DFT results

Task: estimate the r2SCAN result for BST50 (Cm).
Answer: V/N 12 Å3/atom

Task: estimate the PBEsol result for SrCeH₆ (R-3m) (+3.38% shear deformation between [0001] and [1-100]) (remark: doubtful).
Answer: mean density of states in a window of roughly ±0.2 eV centred on EF 0.338 states/eV per atom and spin polarisation near the Fermi level 57.97 %

Q: What does r2SCAN give for barium manganite (P6₃mc) (spin polarization neglected)?
A: The calculated electronic band gap is 0.0 eV.

Q: What does HSE06@PBE give for stishovite (silica) (P4₂/mnm) (+1.2% shear deformation between [100] and [001])?
A: The calculated minimum direct band gap is 7.844 eV.
When unstrained SiO2 (P42/mnm) is measured, the optical gap is 8.75 eV (single crystal, 290 K, optical absorption threshold).

Task: estimate the r2SCAN+rVV10 result for K₄ZnHgCl₈ (Pm).
Answer: electron effective mass m* 0.85 m_e

Task: estimate the LDA result for PbSnO₂ (R3m) ((0001) plane strained biaxially by +1.5%).
Answer: V/N 18 Å3/atom

Q: What does PET-OMat-S (machine-learned potential) give for rutile cobalt(II) fluoride?
A: The V/N is 12 Å3/atom.
Experimentally, it has a volume of 11.68 Å³/atom (diffraction).

Q: What does PBEsol give for VMo₂N₃ (P-3m1)?
A: The calculated density is 8.461 g/cm3, the nearest-neighbor distance averaged over all atoms is 2.102 angstrom, the unit cell dimension a is 2.795 angstrom and the length of lattice vector c is 16.53 angstrom.

Task: estimate the PBEsol result for Cd5S4Se (R3m).
Answer: formation energy -0.6 eV atom⁻¹

Q: What does WC give for potassium copper trichloride (Pm-3m) (constrained to the KCdCl₃ lattice)?
A: The net magnetic moment μ is 0.0 Bohr magnetons per atom.

Q: What does PBEsol give for BiSbSe₃ (R3m) (remark: doubtful: it includes the strain energy of another functional's geometry)?
A: The formation energy is -0.3 eV atom⁻¹.

Q: What does PBEsol give for CaCu5-type LaCo5 (P6/mmm) (-1.5% uniaxial strain along [1-100])?
A: The average lateral strain is 0.587 %.

Task: estimate the PET-OMat-S+D3(BJ) (machine-learned potential) result for YSc2N3 (P-3m1) (-1% uniaxial strain along [0001]).
Answer: V/N 12 Å3/atom

Task: estimate the LDA result for rock-salt SnTe (Fm-3m) (at 2 GPa).
Answer: V/N 29 Å3/atom
Experimentally, SnTe (Fm-3m) at ambient pressure has a volume of 31.45 Å³/atom (diffraction).

Task: estimate the LDA result for yttrium fluoride (Fm-3m).
Answer: calculated minimum direct band gap 6.125 eV

Task: estimate the LDA result for AgCuSn (I4/mmm) (uniaxial [110] strain of +2.4%, laterally clamped).
Answer: mean density of states in a window of roughly ±0.2 eV centred on EF 0.325 states/eV per atom